First-principles data

Calculations on fluorite-type SrCl$_2$ (relaxed from the Pbcn phase) with SevenNet-l3i5 (machine-learned potential) yield a volume of 29 Å³ per atom. Experiment gives it a volume of 28.23 Å³/atom (diffraction).

Calculations on In$_3$AlP$_3$As in Aem2, #39 with DFT-PBEsol yield an energy relative to the Cm order of 0.207 meV/atom.

With AM05, we obtain for 2H-BaMnO$_3$ in P6$_3$/mmc, #194 (spins antiparallel between neighbouring (0001) planes) a net moment of 0.0 μB per atom.

Calculations on Cd$_3$Zn$_3$Se$_2$Te$_4$ in P3m1, #156 (+2% uniaxial strain parallel to [1$\bar{1}$00]) with DFT-PBE yield a mean transverse strain of -0.587 %.

With PBE+D3(BJ), we obtain for W$_2$S$_3$Se in P3m1, #156 (+1% uniaxial strain parallel to [11$\bar{2}$0]) a mean transverse strain of -0.168 %.

Calculations on AgGaSSe in C2, #5 (C2 ordered phase) with DFT-PBE yield a mean electron mass of 0.08 electron masses.

Calculations on LiCaN in Pnma, #62 (+2% biaxial strain in (001), no Poisson relaxation) with HSE06@PBE yield a computed band gap of 2.4 eV.

With rev-vdW-DF2, we obtain for Sn$_4$C$_3$Ge in R3m, #160 a volume of 19 Å³ per atom.

With DFT-PBE, we obtain for TiNi$_2$AuZn$_2$ in P4mm, #99 (-2.4% biaxial strain in (100), no Poisson relaxation) (remark: doubtful) an energy relative to the unstrained cell of 15.53 meV/atom.

With SevenNet-0 (machine-learned potential), we obtain for ScCu$_2$InO$_4$ in P312, #149 a lowest optical phonon at the zone centre (negative if imaginary) of 33.71 cm⁻¹.

With DFT-PBEsol, we obtain for LaY$_3$Pt$_4$Bi$_4$ in Cm, #8 (+2.4% biaxial strain parallel to (001)) an energy relative to the unstrained cell of 13.62 meV/atom and a mean in-plane stress, positive in tension of 3.517 GPa.

With DFT-PBE, we obtain for K$_2$Sn$_2$PSb in P3m1, #156 (remark: doubtful: the gap is so narrow that the bands may be inverted) a hole mass (harmonic mean over directions) of 0.220 m_e.